## Ag3BaSi [I4mm]
PET-OMAD-S (machine-learned potential) results
Voigt–Reuss–Hill shear modulus: 21.37 GPa
isotropic Young's modulus in the Voigt–Reuss–Hill (VRH) scheme: 57.81 GPa
elastic modulus C11: 114.3 GPa
elastic modulus C12: 27.36 GPa
elastic modulus C13: 53.97 GPa
elastic modulus C33: 90.19 GPa

## WNbC [P4/nmm]
DFT-PBEsol results
remark: without LO-TO splitting
highest-frequency Γ mode without LO–TO splitting: 712 cm^-1

## Co3W [I4/mmm]
DFT-PBEsol results
cell length a: 3.565 Å
unit-cell parameter c: 7.113 Å
D_calc: 13.24 g/cm3
⟨dNN⟩: 2.518 Å
mean separation ⟨d⟩ between tungsten and its 12 closest neighbors: 2.519 Å

## Cd4SSe2Te [P-4m2], pressure: 4 GPa
PET-OMAD-S (machine-learned potential) results
mean atomic volume: 26.8 Å³ per atom

## Mg2Ca4Sb3As [Cm]
mBEEF results
enthalpy of formation: -1.01 eV/atom

## BeHg3S4 [I-42m], +1% biaxial strain in the (001) plane, other dimensions held
DFT-r2SCAN results
lowest ω_opt(Γ) (< 0 if imaginary): 29.23 cm^-1

## Ti2MoPd [Fm-3m]
DFT-HSE06 results
average DOS within approximately ±0.2 eV of the Fermi level: 0.368 states/eV per atom
avg. Fermi velocity vF: 4.103 10⁵ m/s

## AlGaAsSb [Pmm2], -0.8% (001) biaxial strain
DFT-r2SCAN results
E(ε) − E(0): 1.021 meV/atom
mean in-plane stress σ∥ (positive = tensile): -0.835 GPa

## ZnPdLaGe2 [I-4m2]
optB88-vdW results
average DOS within approximately ±0.2 eV of the Fermi level: 0.259 states/eV per atom

## AgNiTi4 [Cmmm]
DFT-HSE06 results
calculated electronic band gap: 0.00 eV

## Rh10ScZr [C2/m], under uniaxial strain of -1.5% in the [100] direction
HISS results
calculated electronic band gap: 0.00 eV

## Al2CuNi3 [P4/mmm]
MACE-MPA-0 (machine-learned potential) results
compression modulus: 162 GPa

## Zr2VZn [P4/mmm]
rSCAN results
average DOS within approximately ±0.2 eV of the Fermi level: 1.346 states/eV per atom
avg. Fermi velocity vF: 2.774 10⁵ m/s

## CaBa3Te4 [Cmmm]
optB88-vdW results
remark: doubtful
conduction-band effective mass: 0.33 m0

## CdLiCs2F6 [I4/mmm]
DFT-PBEsol results
D_calc: 5.134 g/cm3
⟨dNN⟩: 2.334 Å
cell length a: 6.117 Å
unit-cell parameter c: 8.629 Å
⟨dNN⟩ (Li site, 6-fold coordination): 2.154 Å

## TlAgI4 [I-4], pressure: 3 GPa
r2SCAN+D3(BJ)-ATM results
remark: doubtful
total (electronic + ionic) dielectric constant: 9.9

## akimotoite (magnesium metasilicate) [R-3]
rigid-ion Morse (force field) results
remark: without LO-TO splitting
highest-frequency Γ mode without LO–TO splitting: 919 cm^-1
experiment: highest zone-centre phonon 802 cm⁻¹ (powder, 293 K, Raman spectroscopy)

## ZrTiAg2Cu2In2 [P-4m2]
DFT-r2SCAN results
mean atomic volume: 17.2 Å³ per atom

## ZnCdGe [Cmcm]
DFT-HSE06 results
remark: doubtful: it relaxed to a cell whose proportions differ from the given one's by over 8%; without LO-TO splitting
highest-frequency Γ mode without LO–TO splitting: 245 cm^-1

## AlLu [Pm-3m]
DFT-PBEsol results
remark: without LO-TO splitting
highest-frequency Γ mode without LO–TO splitting: 241 cm^-1

## Be (beryllium) [P63/mmc]
SCAN+rVV10 results
mean atomic volume: 7.9 Å³ per atom
experiment: volume 8.11 Å³/atom (diffraction)

## RuWNbTi [Pmmm]
DFT-PBEsol results
enthalpy of formation: -0.29 eV/atom

## Zn5S2SeTe2 [R3m]
RS-DDH+SOC results
calculated minimum vertical band gap: 1.026 eV

## ZrGaTl2 [I4/mmm]
DFT-HSE06 results
elastic modulus C13: 43.00 GPa
elastic modulus C33: 137.4 GPa
elastic modulus C44: 47.30 GPa
Poisson's ratio from the Hill-averaged bulk and shear moduli: 0.259
polycrystalline longitudinal elastic wave velocity vl: 3.639 km/s
transverse acoustic velocity vT in polycrystalline form: 2.077 km/s